| crystal | symmetry | system | functional | remark | result | measured |
|---|---|---|---|---|---|---|
| SnSi4C3Ge2 | R3m | - | rev-vdW-DF2 | - | E_form 0.1 eV/atom | - |
| Ga2SeS | R3m | +1.12% shear deformation between [1-100] and [0001] | PBE+D3(BJ) | - | minimum optical phonon frequency ω_min at the Γ point (imaginary modes negative) 62.24 cm-1 | - |
| AuInClBr | Amm2 | - | r2SCAN+rVV10 | doubtful: it includes the strain energy of another functional's geometry | E_form -0.6 eV/atom | - |
| AgCd | Pm-3m | - | LDA | - | average volume per atom 17 Å3/atom | volume 18.46 Å³/atom (diffraction) |
| LiGe3P3 | Pmc21 | - | HSE06@PBE | - | calculated VBM–CBM gap 1.3 eV | - |
| In2Ga2N3As | Cm | - | PBE | - | E_form 0.0 eV/atom | - |
| Ga2AlAs3 | Imm2 | uniaxial [010] strain of -0.8% | PBE | - | hole conductivity effective mass (directional harmonic mean) 0.108 mₑ; strain energy per atom 0.536 meV/atom; longitudinal stress in uniaxial tension (+) or compression (−) -0.851 GPa | - |
| SnReS2Te2 | P-6m2 | - | PBE+D3(BJ) | - | magnetic moment per atom 0.1 μ_B/atom | - |
| GaAlSb2 | Pmc21 | - | PBEsol | doubtful | conduction-band effective mass 0.13 mₑ | - |
| Al7InN4P4 | Cm | (010) plane strained biaxially by +3% | PBE | - | calculated VBM–CBM gap 0.0 eV | - |
| NbMo2 | Fmmm | - | PET-MAD-S 1.6 (machine-learned potential) | without LO-TO splitting | highest optical phonon frequency at Γ 209 cm-1 | - |
| Zn7S4Se3 | R3m | (0001) plane strained biaxially by +1.2% | MACE-MPA-0 (machine-learned potential) | - | strain energy per atom 2.509 meV/atom; mean in-plane normal stress in the tension-positive convention 1.515 GPa | - |
| Hf4CNS2 | P312 | - | vdW-DF | doubtful: it includes the strain energy of another functional's geometry | energy difference ΔE with respect to the P-3m1 ordered configuration -13.22 meV/atom | - |
| SiGe | R-3m | - | rev-vdW-DF2 | - | calculated minimum direct energy gap 0.366 eV | - |
| SnSiO4 | P-6m2 | - | r²SCAN | - | volumetric mass density 2.619 g cm⁻³; ⟨dNN⟩ 1.682 Å; length of lattice vector a 5.740 Å; unit-cell parameter c 9.366 Å; average distance from the Sn site to its 4 nearest neighbors 1.907 Å | - |
| Cd3MgZn2O6 | P31m | +1% uniaxial strain along [11-20], other dimensions held | MACE-MPA-0 (machine-learned potential) | - | strain energy per atom 0.621 meV/atom; longitudinal stress in uniaxial tension (+) or compression (−) 1.352 GPa | - |